Computed values

LAK predicts that tetragonal W$_{8}$Pt (space group I4/mmm, no. 139) has a density of states within about 0.2 eV of the Fermi level of 0.685 states/eV per atom. MACE-MPA-0 (machine-learned potential) predicts that DyCu2Pb (space group Fm-3m) has a bulk modulus of 69 GPa. PBEsol+DMFT predicts that orthorhombic Ir$_{3}$Ni$_{3}$Cd$_{2}$ (space group Pmmm, no. 47) has a largest lasting moment of a d shell in the paramagnet of 0.310 μB, a largest instantaneous moment of a d shell of 1.030 μB and a mass enhancement of the quasiparticles of 1.482. rev-vdW-DF2 gives C8H19AlCl2N2 (space group P21) (remark: doubtful: it includes the strain energy of another functional's geometry) a formation energy of -0.31 eV per atom. BEEF-vdW gives tetragonal MnFe$_{6}$Ni$_{7}$ (space group P4/mmm, no. 123) (remark: doubtful: it includes the strain energy of another functional's geometry) a formation energy of -0.02 eV per atom. HSE06 hybrid DFT predicts that TlAgMnSnI6 (space group R3) has a largest spin moment on one atom of 4.554 μB. HSE06 hybrid DFT predicts that Al5N3PAs (space group Imm2) (-0.5% biaxial strain in the (010) plane) has a calculated band gap of 0.50 eV. PET-OMat-S (machine-learned potential) predicts that Ru5Ni2Si4 (space group P3m1) has a lowest optical phonon at the zone centre (negative if imaginary) of 60.27 cm⁻¹. r2SCAN meta-GGA predicts that rhombohedral In$_{4}$Al$_{3}$P$_{4}$Bi$_{3}$ (space group R3m, no. 160) has a volume of 28.2 Å³ per atom. r2SCAN meta-GGA gives hexagonal Co$_{2}$Si (space group P$\bar{6}$2m, no. 189) a reflectance at 589 nm of 54.21 %, a refractive index at 589 nm of 2.839, an extinction coefficient at 589 nm of 3.172, a refractive index at 193 nm of 2.207 and an extinction coefficient at 193 nm of 1.965. WC predicts that Ge2AsP (space group Amm2) has a calculated band gap of 0.00 eV. GGA-PBEsol gives monoclinic CaNaAuGeS$_{4}$ (space group C2, no. 5) a mean distance from the Na site to its 2 nearest neighbours of 2.760 Å. Experiment gives unstrained SnS2 (P-3m1) a band gap of 2.34 eV (indirect absorption edge at 5-300 K). r2SCAN meta-GGA gives SnS2 (space group Fd-3m) (+1.2% shear strain between [001] and [110]) a calculated band gap of 1.50 eV. r2SCAN meta-GGA gives SrCa3Mg4 (space group P4/mmm) a volume of 32.7 Å³ per atom. r2SCAN meta-GGA gives Ta2Nb2SiC2 (space group R3m) (R3m order with 14% unlike pairs) a density of 10.15 g/cm³, a mean distance to the nearest neighbour of 2.260 Å, a lattice constant a of 3.121 Å and a lattice constant c of 69.75 Å. r2SCAN meta-GGA gives SrSbS4 (space group P-1) (+3% biaxial strain in the (001) plane, other dimensions held) a calculated band gap of 1.28 eV. HSE06 hybrid DFT predicts that SrO2 (space group Pnma) has a calculated band gap of 4.36 eV. DFT-LDA predicts that trigonal HfNbSe$_{2}$Te$_{2}$ (space group P3m1, no. 156) has a density of states within about 0.2 eV of the Fermi level of 0.568 states/eV per atom. DFT-LDA gives cubic In$_{7}$Te (space group Fm$\bar{3}$m, no. 225) (uniaxial [110] strain of -0.75%) a calculated band gap of 0.00 eV. PET-OMAD-S+D3(BJ) (machine-learned potential) predicts that tetragonal Rb$_{2}$CdSnTe$_{4}$ (space group I$\bar{4}$2m, no. 121) has a shear modulus (Hill average) of 15.67 GPa, a Young's modulus (Hill average) of 38.82 GPa, an elastic constant C11 of 46.48 GPa, an elastic constant C12 of 17.96 GPa, an elastic constant C13 of 10.75 GPa and an elastic constant C33 of 51.17 GPa. r2SCAN meta-GGA predicts that rhombohedral Ga$_{5}$Al$_{3}$N$_{4}$Sb$_{4}$ (space group R3m, no. 160) has a density of states within about 0.4 eV of the Fermi level of 0.242 states/eV per atom. GGA-PBEsol predicts that tetragonal PbZnTe$_{2}$ (space group P4/mmm, no. 123) has a volume of 28.3 Å³ per atom. PET-OMat-S (machine-learned potential) gives cubic Mg$_{2}$Sc$_{6}$O (space group Fm$\bar{3}$m, no. 225) ((110) plane strained biaxially by -4.5%) a volume of 19.8 Å³ per atom. GGA-PBEsol gives rhombohedral CsLiTlBi (space group R3m, no. 160) a formation energy of -0.36 eV per atom. HSE06 hybrid DFT predicts that Y2IrCo3 (space group R-3m) has a magnetic moment of 0.73 μB per atom. MS-B86bl predicts that tetragonal CuAl$_{2}$AsSe$_{2}$ (space group I$\bar{4}$m2, no. 119) has a volume of 22.4 Å³ per atom. r2SCAN meta-GGA gives cubic Sr$_{2}$AlNbO$_{6}$ (space group Fm$\bar{3}$m, no. 225) ((111) plane strained biaxially by +0.75%) a volume of 11.9 Å³ per atom. GGA-PBEsol gives orthorhombic CoFe$_{5}$ (space group Amm2, no. 38) (remark: doubtful) a volume of 9.9 Å³ per atom. DFT-LDA gives rhombohedral SrAl$_{2}$TiO$_{6}$ (space group R32, no. 155) a hole mass (harmonic mean over directions) of 1.312 m_e. PBE0 gives Cd3CaO4 (space group Cmmm) (on the lattice of Sr3CaO4) a calculated smallest direct gap of 1.531 eV. r2SCAN meta-GGA gives triclinic Ag$_{2}$HgBr$_{2}$I$_{2}$ (space group P1, no. 1) a hole mass (harmonic mean over directions) of 0.633 m_e, a shear modulus (Hill average) of 4.10 GPa, a Young's modulus (Hill average) of 11.21 GPa, a Poisson's ratio (Hill average) of 0.368 and a longitudinal speed of sound in a polycrystal of 1.873 km/s. r2SCAN+rVV10 predicts that tetragonal Ge$_{2}$Pb$_{3}$ZnO$_{6}$ (space group P4mm, no. 99) has a formation energy of -1.16 eV per atom.